Simulation summary

Within SCAN, GaBP₂ in P4̄m2, #115 (pressure: 10 GPa) is found to have a cell volume per atom of 14.4 Å³/atom. NbTa₂MoC₄ in Cmm2, #35 was studied in MACE-MPA-0 (machine-learned potential), where its GH equals 105.9 GPa and its E_VRH equals 287.4 GPa. Mg₄SeTe₃ in Cm, #8 (+3% equibiaxial strain in (001), other strain components zero) was studied in PBEsol, where its computed min. direct gap equals 1.907 eV. Within PBE, titanium(IV) oxide in Fd3̄m, #227 (under uniaxial strain of -1.6% in the [001] direction) (remark: without LO-TO splitting) is found to have a highest Γ-point phonon frequency of 973 cm⁻¹. Measurements on unstrained TiO2 (rutile, P42/mnm) find a highest zone-centre phonon of 826 cm⁻¹ (Raman-active B2g mode). yttrium orthotantalate in C2/m, #12 (under uniaxial strain of -3% in the [100] direction) was studied in PBE, where its computed VBM–CBM gap equals 3.69 eV. Measurements on unstrained YTaO4 (phase not stated) find an optical gap of 5.1 eV (absorbance spectrum). Within PBE+U, AgMnRhF₆ in P4₂nm, #102 is found to have a magnetic moment per atom of 0.00 μB per atom. Within PBEsol, VZr₂TaSi₄ in Pmm2, #25 is found to have a DOS within ~0.2 eV of EF of 0.662 states/eV per atom. Within PBE0, ScIn2AlN4 in Pmm2 is found to have a computed VBM–CBM gap of 2.60 eV. Within PBE, VMoS₅ in I4mm, #107 (pressure: 4 GPa) is found to have a DOS within ~0.2 eV of EF of 0.625 states/eV per atom. Within PBE, ZrTi₃O₈ in Immm, #71 (ε_biax = +1% in the (001) plane) is found to have a computed VBM–CBM gap of 1.86 eV. Within PBEsol, anti-rutile dititanium nitride (+3% axial strain along [100] at fixed cross-section) is found to have a DOS within ~0.2 eV of EF of 0.507 states/eV per atom. Within PBE, TaNb₅C₆ in P6̄, #174 (ε_biax = +2% in the (0001) plane) is found to have a DOS within ~0.4 eV of EF of 0.537 states/eV per atom. Within PET-MAD-S 1.6 (machine-learned potential), Ti₂MoN₃ in I4/mmm, #139 is found to have an elastic constant C11 of 427.0 GPa, an elastic constant C12 of 269.6 GPa, an elastic constant C13 of 119.0 GPa, an elastic constant C33 of 569.0 GPa and an elastic constant C44 of -4.07 GPa. CaVSi in P4/nmm, #129 was studied in PBE, where its DOS within ~0.2 eV of EF equals 0.693 states/eV per atom. Mg₃ZnO₄ in I4/mmm, #139 was studied in PBE+D3(BJ), where its heat of formation equals -1.98 eV atom⁻¹. Within revPBE+D3(BJ), GeSi3O8 in C2/m (-1% biaxial strain in the (100) plane) is found to have a computed VBM–CBM gap of 3.93 eV. A two-dimensional crystal of CoTiO₂Br₂ (uniaxial ΔL/L0 = +2% along the in-plane direction orthogonal to a shortest lattice vector) was studied in PBEsol (remark: doubtful), where its work function φ equals 5.74 eV. Within PBE, potassium tetrafluorogallate in I4̄m2, #119 is found to have a cell volume per atom of 17.3 Å³/atom. As measured, KGaF4 (Pnma) has a volume of 14.56 Å³/atom (diffraction). Within PBE, Pb₄S₃Se in Imma, #74 is found to have a computed VBM–CBM gap of 0.31 eV. Within PBE, TiCuAl4 in Amm2 (+0.5% biaxial strain in the (001) plane) is found to have a maximum first-shell bond length around titanium of 2.868 Å and an out-of-plane strain ε⊥ for the (001) orientation of -0.424 %. Within PET-OMat-S (machine-learned potential), CdZn₃S₃Se in P3m1, #156 (+4.5% equibiaxial strain in (0001), other strain components zero) (remark: without LO-TO splitting) is found to have a highest Γ-point phonon frequency of 295 cm⁻¹. Cs₂PbO₃ in Cmcm, #63 (ε_biax = +3% in the (001) plane) was studied in PBEsol, where its maximum first-shell bond length around lead equals 2.198 Å and its out-of-plane strain ε⊥ for the (001) orientation equals -1.292 %. Within rev-vdW-DF2, HfSnTe4 in P-3m1 is found to have a K0 of 27 GPa. Within PBEsol, InAl3As2N2 in C2 is found to have an electron band mass of 0.14 m_0. Within PET-OMat-S (machine-learned potential), titanium(III) nitride (ε_biax = -0.75% in the (110) plane) is found to have a strain energy per atom of 1.722 meV atom⁻¹ and an average in-plane normal stress (+ tensile, − compressive) of -3.876 GPa. Within PBEsol, beta′-NbRu (under uniaxial strain of +2.4% in the [110] direction) is found to have a mean lateral strain ε_lat of -0.902 %. Within PBE, Pt3Pd2Ni3Si4 in Pm (+1% uniaxial strain along [001]) is found to have a DOS within ~0.4 eV of EF of 0.214 states/eV per atom, a strain energy per atom of 0.658 meV atom⁻¹ and an axial stress under uniaxial loading (tensile positive) of 1.558 GPa. Within revPBE, HfZrVN3 in P-3m1 is found to have a computed VBM–CBM gap of 0.00 eV. ScTaIn2 in Cmmm was studied in PET-OMat-S (machine-learned potential), where its GH equals 45.20 GPa, its E_VRH equals 117.3 GPa, its Γ-point frequency of the computational cell's topmost phonon branch equals 248.0 cm⁻¹, its ν (Hill average) equals 0.298, its longitudinal wave velocity of the polycrystalline aggregate equals 4.160 km s⁻¹ and its transverse acoustic velocity vT in polycrystalline form equals 2.232 km s⁻¹. ZrVSiGe in Pmm2, #25 (ε_biax = +2.4% in the (001) plane) was studied in PBEsol, where its cell volume per atom equals 16.2 Å³/atom. Within PBEsol, SrZrNi₄P₄ in C2/m, #12 (ε_biax = -0.5% in the (100) plane) is found to have a computed VBM–CBM gap of 0.00 eV. Within PET-OMat-S (machine-learned potential), ScInN2 in P-6m2 is found to have a GH of 62.29 GPa, an E_VRH of 163.7 GPa, an elastic constant C11 of 219.0 GPa, an elastic constant C12 of 141.9 GPa, an elastic constant C13 of 95.85 GPa and an elastic constant C33 of 220.2 GPa.